Simulation summary

According to PBEsol, the neutral point defect Ta_Ti in monoclinic TiTaNbO₆ (C2/m, no. 12) (calculated in a cell of 36 atoms) has a mean outward displacement of first-shell atoms from the defect site of 0.001 Å and a maximum host-atom displacement of 0.241 Å.
At the PBE level, 211 MAX phase Nb₂AlC (101̄0) (film thickness 8.1 Å) shows an E_vac − EF of 4.14 eV.
At the WC level, orthorhombic FeB₄ (010) (Pnnm, no. 58) (film thickness 10.5 Å) (remark: doubtful) shows an E_vac − EF of 5.84 eV.
According to r2SCAN, the neutral point defect Znᵢ in orthorhombic MgCdZn₄O₆ (Pmm2, no. 25) (calculated in a cell of 24 atoms) has a computed largest Eg near the Fermi energy of 0.609 eV and a computed energy gap between occupied and unoccupied states of 0.461 eV.
At the AM05 level, monoclinic Hf₆CN₅ (100) (C2/m, no. 12) (film thickness 20.3 Å) shows a DOS within ~0.2 eV of EF of 0.255 states/eV per atom.
At the PET-OMat-S (machine-learned potential) level, the (10-10) surface of MnNbAs2 (P-3m1) (6.2 Å film) shows a surface energy γ of 0.92 J/m².
According to HSE06@PBE, hexagonal K₃P (0001) (P6₃/mmc, no. 194) (film thickness 10.1 Å) has a computed band gap Eg of 0.80 eV.
At the PBEsol level, Y2CoAgSb2 (R3m) shows a formation energy per atom of -0.71 eV/atom.
At the PBE level, monoclinic Zn₂Al₅ (C2/m, no. 12) shows a computed band gap Eg of 0.00 eV.
At the r2SCAN level, the neutral point defect V_Sn (next to 5 S and 1 Se) in a sheet of TiSn₃S₇Se (calculated in a cell of 36 atoms) (remark: doubtful) shows a CBM depth below vacuum of 5.60 eV.
At the PW91 level, the point defect C_N in tetragonal Mg₂SnSiN₄ (I4̄, no. 82) (on 1 of 20 sublattice sites) shows a computed largest Eg near the Fermi energy of 1.142 eV.
According to PBEsol, tetragonal CuSnO₂ (P4mm, no. 99) (remark: doubtful: it includes the strain energy of another functional's geometry) has a formation energy per atom of -0.85 eV/atom.
According to PET-OMAD-S (machine-learned potential), the (11-20) surface of SnSi3 (P3m1) (6.1 Å film, hydrogen-capped) has a surface energy γ relative to the bulk crystal and gas-phase H₂ of 0.136 J/m².
According to PBE, orthorhombic YSc₂N₃ (010) (Immm, no. 71) (film thickness 7.0 Å) has a CBM depth below vacuum of 3.13 eV.
According to PET-MAD-S 1.6 (machine-learned potential), the (11-20) surface of ScInAlN3 (P3m1) (9.4 Å film) has a surface energy γ of 2.27 J/m².
At the r2SCAN level, orthorhombic Ag₂Ti₂SiGe (100) (Pmn2₁, no. 31) (film thickness 5.7 Å) shows an average nearest-neighbor distance ⟨dNN⟩ of 2.536 Å, a slab thickness d between the centres of the outermost atoms of 4.452 Å and a shortest interatomic contact of 2.500 Å.
According to revPBE, the (110) surface of TiCoCu2 (Pmmm) (8.7 Å film) (remark: doubtful: it includes the strain energy of another functional's geometry) has a surface energy γ of 1.70 J/m².
According to LDA, β-NaFeO2-type MgSiN₂ (010) (film thickness 6.5 Å) has a valence band maximum below the vacuum level of 5.83 eV.
At the PBEsol level, a (110)-oriented surface of wakefieldite (YVO₄) (film thickness 5.0 Å) shows a valence band maximum below the vacuum level of 7.57 eV.
According to PBEsol, the point defect Zr_Nb in A15 Nb₃Pt (on 1 of 24 sublattice sites) has a DOS within ~0.4 eV of EF of 1.008 states/eV per atom.
According to PBE, orthorhombic Pt₃ZnO₆ (Cmmm, no. 65) has a volume of 11.6 Å^3/atom.
According to PBE, wurtzite AlAs (P63mc) has a maximum zone-centre phonon frequency ω_max of the modelled cell of 349.2 cm-1.
According to PBE+D3, rhombohedral MgZnO₂ (112̄0) (R3̄m, no. 166) (film thickness 7.6 Å) has a computed smallest valence-to-conduction band gap at the same k-point of 0.810 eV. As measured, MgZnO2 (alloy, P63mc) has a band gap of 4.5 eV (film).
At the PBEsol level, monoclinic InGa₅As₆ (010) (Cm, no. 8) (film thickness 12.2 Å) shows a valence band maximum below the vacuum level of 4.94 eV.